Simulation summary

1. GaMgF5 [C2/c]: r²SCAN volume per atom 12 Å³ per atom
2. Eu4GeSTe4 [I4mm]: HSE12 magnetic moment per atom 2.8 μB/atom
3. M'-type TaLuO4, ε_biax = +1.5% in the (010) plane, all other strains zero: SCAN computed band gap 4.5 eV
4. MgSn5Te6 [C2/m]: LDA computed min. direct gap 0.337 eV
5. Ta2WVS8 [Imm2]: PBEsol+DMFT largest screened d-shell local moment in the paramagnetic phase 0.318 Bohr magnetons, largest unscreened (instantaneous) d-shell local moment 1.813 Bohr magnetons, quasiparticle mass enhancement 1.090
6. ordered In0.25Ga0.75S [R3m]: PET-OMAD-S+D3(BJ) (machine-learned potential) (remark: without LO-TO splitting) top zone-centre optical mode 353 cm-1
7. Pt4NbS6Se4 [P3m1], +0.8% [11-20] uniaxial strain: GFN1-xTB (tight binding) average DOS within approximately ±0.4 eV of the Fermi level 0.451 states/eV per atom
8. Rh5Cr [P4/mmm], -1.2% [100] uniaxial strain: PET-OMat-S (machine-learned potential) volume per atom 14 Å³ per atom
9. NbCa2O4 [I4/mmm]: PBEsol E_f -2.8 eV atom⁻¹
10. MnFe2PtCo2 [P4mm]: MACE-MPA-0 (machine-learned potential) single-crystal elastic constant C44 127.7 GPa, largest normal-mode wavenumber at the simulation cell's Brillouin-zone center 255.9 cm-1, Poisson's ratio (Hill) 0.340, aggregate compressional wave velocity VP 5.250 km s⁻¹, transverse sound velocity vt of the polycrystalline aggregate 2.585 km s⁻¹, Debye temperature derived from elastic moduli 370.9 K
11. BiZr6Ti [R-3]: r²SCAN length of lattice vector a 7.996 angstrom, unit cell dimension c 9.799 angstrom, crystallographic density Dx 7.383 g/cm3, average nearest-neighbor distance ⟨dNN⟩ 2.832 angstrom
12. GaPbPt4Y2 [P-31m]: SevenNet-l3i5 (machine-learned potential) transverse sound velocity vt of the polycrystalline aggregate 1.602 km s⁻¹, Debye temperature derived from elastic moduli 196.9 K
13. GaAlZnNiSc4 [R3m]: PBEsol E_f -0.5 eV atom⁻¹
14. In3Al2P5 [R3m]: HSE06 optical absorption threshold at 10 per micron 3.159 eV, reflectivity at 589 nm 27.23 %, refractive index at 589 nm 3.183, imaginary refractive index (589 nm) 0.003, refractive index at 193 nm 1.908, imaginary refractive index (193 nm) 2.836
15. InNb3N [Cmcm]: AM05 average DOS within approximately ±0.2 eV of the Fermi level 0.695 states/eV per atom
16. Fe3CoPtNi7 [Pmmm], -1% biaxial strain in the (001) plane: HSE12s magnetic moment per atom 1.5 μB/atom
17. In2TeS4 [C2/m]: LDA volume per atom 24 Å³ per atom
18. ordered BeCl1.5I0.5 [Cm]: rMGGAC (remark: doubtful) me* 1.00 m_e
19. Al3Co2 [I4/mmm], at 3 GPa: PBEsol average DOS within approximately ±0.2 eV of the Fermi level 0.469 states/eV per atom, spin polarisation of the electronic states near the Fermi level -4.18 %, highest spin magnetic moment among all atomic sites 0.521 Bohr magnetons, MCA energy (positive for easy-axis anisotropy) 0.010 meV atom⁻¹, K_MCA (> 0 for an easy axis) 0.130 MJ/m³, local orbital moment on the most magnetic species 0.023 Bohr magnetons
20. Ag2MgSiTe4 [I-42m]: r²SCAN+D3(BJ) (remark: doubtful: it includes the strain energy of another functional's geometry) E_f -0.3 eV atom⁻¹
21. CaLaZn [I4mm]: HSE06 average DOS within approximately ±0.2 eV of the Fermi level 0.641 states/eV per atom, Fermi-surface average of vF 3.905 10⁵ m/s
22. C16H11ClO [P1]: r²SCAN+D3(BJ) longest O–X distance (X = first-shell neighbor) 1.226 angstrom
23. C8H4N2S2 [P21/c]: HSE06+D3 volume per atom 12 Å³ per atom [experiment: volume 11.69 Å³/atom (153 K, diffraction)]
24. InRbP [C2/m]: WC E_f -0.4 eV atom⁻¹